First-principles data

## SiGe (Pmma)
LDA (VWN) results
computed smallest direct gap: 0.494 eV

## Ta3N (P-6m2)
HISS results
cell volume per atom: 14.6 A^3/atom

## Rb2SeI4 (I4/mmm), using the K2SeI4 cell parameters
r²SCAN results
computed smallest direct gap: 1.720 eV

## SnSiO4 (Cmmm), +1% uniaxial strain along [001]
GGA-PBEsol results
softest optical mode frequency at q = 0 (negative if unstable): 139.1 cm^-1
directionally averaged lattice thermal conductivity κ_L at 300 K: 25.73 W m⁻¹ K⁻¹
κ_l,avg (300 K, no isotope scattering): 26.72 W m⁻¹ K⁻¹

## MgCd3S2Se2 (R3m)
HISS results
cell volume per atom: 20.8 A^3/atom

## Cs2MgH4 (I4/mmm), -0.8% uniaxial strain along [100]
AM05 results
cell volume per atom: 19.8 A^3/atom
measured: unstrained Cs2MgH4 (Pnma): volume 23.59 Å³/atom (diffraction)

## Rb2Li4PSb (Pmm2)
PET-MAD-S 1.6 (machine-learned potential) results
E_form: -0.65 eV atom⁻¹

## YAg2In (I4/mmm)
HISS results
cell volume per atom: 21.2 A^3/atom
measured: YAg2In (Fm-3m): volume 20.66 Å³/atom (diffraction)

## Al5N2AsSb2 (Cm)
PET-MAD-S 1.6 (machine-learned potential) results
E_form: -0.51 eV atom⁻¹

## Ta2Si (P-3m1), -3% biaxial strain in the (10-10) plane
r²SCAN+rVV10 results
cell volume per atom: 17.2 A^3/atom

## CoMn (Pm-3m)
HSE results
remark: doubtful
cell volume per atom: 14.2 A^3/atom

## Hf2RhNiCu2Al2 (P-4m2)
GGA-PBEsol results
bulk modulus B_0: 167 GPa

## ZrSnS4 (P2/m)
rVV10 results
cell volume per atom: 23.5 A^3/atom

## GdVO4 (P2/c), on the lattice of GdTaO4
r²SCANh results
computed band gap: 3.17 eV

## ScHfZnSn (P4mm)
r²SCAN+rVV10 results
E_form: -0.32 eV atom⁻¹

## Ir2In2B (Immm)
r²SCAN+SOC results
cell volume per atom: 15.9 A^3/atom

## CrB-type NbB (Cmcm)
r²SCAN results
remark: without LO-TO splitting
top zone-centre optical mode: 604 cm^-1

## TiCuAl6 (Fm-3m)
HSE03 results
Poisson's ratio ν_H in the Hill approximation: 0.256
longitudinal wave velocity of the polycrystalline aggregate: 7.119 km s⁻¹
isotropic aggregate V_S: 4.077 km s⁻¹
θ_D^el: 542.8 K

## In3Al2P4As (R3m)
GFN1-xTB (tight binding) results
softest optical mode frequency at q = 0 (negative if unstable): 27.77 cm^-1

## SnSiGe2 (Pmm2), -1.6% strain applied along the [100] axis
r²SCAN results
first-shell Si bond distance (max.): 2.575 Å
average strain perpendicular to the loading direction: 0.353 %

## ZnTaN2 (P4/mmm)
PET-OMat-S (machine-learned potential) results
softest optical mode frequency at q = 0 (negative if unstable): 99.18 cm^-1

## Pt4S3Se5 (P3m1)
HSE12s results
computed smallest direct gap: 1.063 eV

## Mg4S2SeTe (C2/m)
PET-OMat-S (machine-learned potential) results
softest optical mode frequency at q = 0 (negative if unstable): 68.70 cm^-1

## epsilon-Ag3Sn (Pmmn), +0.75% strain applied along the [010] axis
GGA-PBEsol results
remark: without LO-TO splitting
top zone-centre optical mode: 163 cm^-1